Simulation summary

Calculations on Mg2Pd3Sn (P-3m1) with OFR2 yield an average volume per atom of 16 Å³/atom. With PET-OMat-S+D3(BJ) (machine-learned potential), we obtain for BCl3 (P63/m) (at 1 GPa) an average volume per atom of 24 Å³/atom. Experiment gives BCl3 (P63/m) at ambient pressure a volume of 26.21 Å³/atom (diffraction).